cubic ordered Al0.75Ga0.25P (P-43m), -0.75% uniaxial strain along [001]
functional: GGA-PBEsol
average volume per atom: 20.3 Å3/atom

tiemannite (mercuric selenide), +1.2% biaxial strain in the (111) plane
functional: PBEsol+D3(BJ)-ATM
strain-induced change in total energy: 2.084 meV atom⁻¹
average in-plane stress (tensile positive): 1.014 GPa

tetragonal RbScTi2O6 (I-42m), at 2.5 GPa
functional: GGA-PBEsol
computed minimum direct band gap: 1.986 eV

tetragonal Hf2TiSiO8 (I-4m2), +2% biaxial strain in the (001) plane
functional: PET-OMat-S+D3(BJ) (machine-learned potential)
strain-induced change in total energy: 10.36 meV atom⁻¹
average in-plane stress (tensile positive): 6.954 GPa

La2LuAlO6 (R-3)
functional: SevenNet-l3i5 (machine-learned potential)
average volume per atom: 12.9 Å3/atom

diamond cubic elemental tin
functional: GGA-PBE
density of states within about 0.2 eV of the Fermi energy: 0.082 states/eV per atom
Voigt–Reuss–Hill shear modulus: 20.56 GPa
polycrystalline Young's modulus (Hill): 51.85 GPa
elastic stiffness c11: 55.63 GPa
elastic stiffness c12: 26.48 GPa
elastic stiffness c44: 25.88 GPa
expt.: C11 69 GPa (semiconducting form), C12 29.3 GPa (semiconducting form), C44 36.2 GPa (gray tin, 300 K); Sn (I41/amd): shear modulus 18.4 GPa (cast), Young's modulus 55 GPa (298 K)

cubic Sc3Tl (Pm-3m)
functional: LDA+U
compression modulus: 73 GPa

tetragonal K2TaVO6 (P4/mmm)
functional: PET-MAD-S 1.6 (machine-learned potential)
remark: without LO-TO splitting
highest Γ-point phonon frequency: 756 cm-1

orthorhombic ThCr2B6 (Immm)
functional: MS2
remark: doubtful: it includes the strain energy of another functional's geometry
formation energy from the elements: -0.50 eV/atom

PtS2 (P-3m1), +1% biaxial strain in the (0001) plane
functional: PBE+D3(BJ)
average volume per atom: 17.3 Å3/atom
expt.: unstrained PtS2 (P-3m1): volume 18.26 Å³/atom (diffraction)

hexagonal VWS2Se2 (P-6m2), on the lattice of TaWS2Se2
functional: PBE+D3(BJ)
density of states within about 0.2 eV of the Fermi energy: 0.178 states/eV per atom
spin polarisation of the electronic states near the Fermi level: -24.60 %
highest spin magnetic moment among all atomic sites: 0.896 μB

orthorhombic LaLuAl2O6 (Imm2)
functional: GGA-PBEsol
m_e*: 0.84 m_e

tetragonal yttrium orthotantalate (YTaO4) (P-4m2)
functional: RPBE
computed band-gap energy: 2.51 eV
expt.: YTaO4 (P2/c): band gap 5.1 eV (powder, absorption edge and luminescence excitation)

rock-salt silver(I) iodide
functional: PBE0@PBE
computed minimum direct band gap: 4.287 eV
expt.: AgI (P63mc): band gap 2.8 eV

rhombohedral MgZnSn2O6 (R3), +1.2% biaxial strain in the (0001) plane
functional: PBE+D3
computed minimum direct band gap: 1.657 eV

trigonal Cr3ZrCN3 (P3m1)
functional: PET-OMat-S (machine-learned potential)
formation energy from the elements: -0.44 eV/atom